Simulation summary

With r2SCAN meta-GGA, we obtain for HfNbO4 in C2/m a bulk modulus of 216 GPa.
Calculations on Ta2CrB6 in P6/mmm with r2SCAN+rVV10 yield a bulk modulus of 278 GPa.
Calculations on Ca2AgGa in Amm2 with r2SCAN meta-GGA yield a bulk modulus of 38 GPa.
Calculations on Cs2AgScCl6 in Fm-3m with r2SCAN+rVV10 yield a bulk modulus of 34 GPa.
Calculations on Ba7CrTi20O36 in P1 with r2SCAN+U yield a bulk modulus of 137 GPa.
Calculations on tetragonal inverse spinel magnesium orthostannate with r2SCAN meta-GGA yield a bulk modulus of 147 GPa.
Calculations on SrGe3 in I4/mmm with r2SCAN+rVV10 yield a bulk modulus of 54 GPa.
Calculations on CdInPSe in R3m with r2SCAN+rVV10 yield a bulk modulus of 62 GPa.
With r2SCAN+rVV10, we obtain for EuTiO3 in Pm-3m a bulk modulus of 201 GPa. Measurements on it find a bulk modulus of 180.9 GPa (cubic perovskite, powder, 300 K, high-pressure x-ray diffraction).
Calculations on Ga8BiSb7 in F-43m with r2SCAN+rVV10 yield a bulk modulus of 54 GPa.
Calculations on Fe8Al2Si in C2/m with r2SCAN meta-GGA yield a bulk modulus of 150 GPa.
Calculations on elpasolite cesium sodium gadolinium chloride with r2SCAN meta-GGA yield a bulk modulus of 21 GPa.
With r2SCAN meta-GGA, we obtain for Pt7Sn8RuS8 in P1 a bulk modulus of 122 GPa.
With r2SCAN meta-GGA, we obtain for CaPtAl2 in Cmcm a bulk modulus of 68 GPa.
Calculations on FeCo6Zn3 in P2_1/m with r2SCAN meta-GGA yield a bulk modulus of 169 GPa.
With r2SCAN meta-GGA, we obtain for HgCd4S5 in Cmc2_1 a bulk modulus of 60 GPa.